DFT results

Within DFT-r2SCAN, Mg2HgZnS4 (space group P3m1) (at 4 GPa) is found to have a calculated E_gap of 1.71 eV.
hexagonal C2 P1 Sb1 Y4 (space group P-6m2, #187) (lattice parameters set to Sc4C2SbP values) was studied in DFT-PBEsol, where its calculated E_gap equals 0.00 eV.
Within WC, trigonal Al1 In2 N3 (space group P-3m1, #164) is found to have a calculated E_gap of 1.12 eV.
Within DFT-HSE06, MgCd2Zn3O6 (space group R3) is found to have a calculated E_gap of 2.25 eV.
Within DFT-HSE06, orthorhombic Hg4 S1 Se4 Zn1 (space group Imm2, #44) is found to have a calculated E_gap of 0.22 eV.
Within LDA+SOC, tetragonal Mo1 Pt3 (space group I4/mmm, #139) is found to have a calculated E_gap of 0.00 eV.
monoclinic Au1 Ta1 (space group P21/m, #11) (lattice parameters set to VAu values) was studied in DFT-HSE06, where its calculated E_gap equals 0.00 eV.
monoclinic As1 In2 S3 Sc1 (space group Cm, #8) was studied in evGW@r²SCAN, where its calculated E_gap equals 2.27 eV.
triclinic Ba2 La1 O6 Ru1 (space group P-1, #2) (+1% (100) biaxial strain) was studied in vdW-DF-C09 (remark: not the ground state; doubtful: the gap is so narrow that the bands may be crossed or inverted), where its calculated E_gap equals 0.02 eV.
Within HSE06+D3(BJ), rhombohedral B1 Nb1 Te1 (space group R-3m, #166) is found to have a calculated E_gap of 0.00 eV.
Within DFT-HSE06, monoclinic I2 O2 Pb2 Zn1 (space group C2/m, #12) is found to have a calculated E_gap of 3.13 eV.
gamma-Si3N4 (space group Fd-3m, #227) (+2% (111) biaxial strain) was studied in DFT-PBEsol, where its calculated E_gap equals 2.80 eV. Experimentally, unstrained Si3N4 (Fd-3m) has a band gap of 4.85 eV (powder, soft X-ray emission and absorption).
orthorhombic N1 W2 (space group Pmmn, #59) was studied in mBEEF, where its calculated E_gap equals 0.00 eV.
Within DFT-HSE06, tetragonal Al1 In1 Mg1 Se4 (space group I-4, #82) (+1.5% equibiaxial strain in (110), other strain components zero) is found to have a calculated E_gap of 2.73 eV.
Within DFT-HSE06, rhombohedral Li1 N1 O3 (space group R32, #155) is found to have a calculated E_gap of 4.90 eV.
Within DFT-HSE06, Cd2Hg2ZnSe5 (space group Cm) (-0.75% biaxial strain in the (001) plane) is found to have a calculated E_gap of 0.83 eV.
LiMgSc2Pt2 (space group P-1) was studied in HISS+SOC, where its calculated E_gap equals 0.00 eV.
monoclinic B1 S3 Y1 (space group C2/m, #12) was studied in DFT (LDA), where its calculated E_gap equals 1.44 eV.
Within HSE12s, tetragonal As2 Bi1 Ga4 P1 (space group I-4, #82) (+0.8% (110) biaxial strain) is found to have a calculated E_gap of 0.64 eV.
Within DFT-PBEsol, hexagonal O1 Zn1 (space group P63mc, #186) is found to have a calculated E_gap of 0.62 eV. As measured, O1 Zn1 (hexagonal) has a band gap of 3.2 eV (300 K, direct).
Within HLE17, trigonal Ba1 Bi2 O6 (space group P-31m, #162) (lattice parameters set to SrBi2O6 values) is found to have a calculated E_gap of 1.86 eV. In the lab, unstrained Ba1 Bi2 O6 (P-31m) shows an optical gap of 2.6 eV (diffuse reflectance).
Within DFT-HSE06, orthorhombic Ag1 Pd1 Sn1 (space group Amm2, #38) (lattice parameters set to AgInSn values) is found to have a calculated E_gap of 0.00 eV.
tetragonal Mg2 Se1 Te1 (space group P4/mmm, #123) was studied in DFT-HSE06, where its calculated E_gap equals 1.41 eV.
rhombohedral Ba2 Rh2 Si1 (space group R-3m, #166) (lattice parameters set to Ba2Rh2Ga values) was studied in MVS, where its calculated E_gap equals 0.00 eV.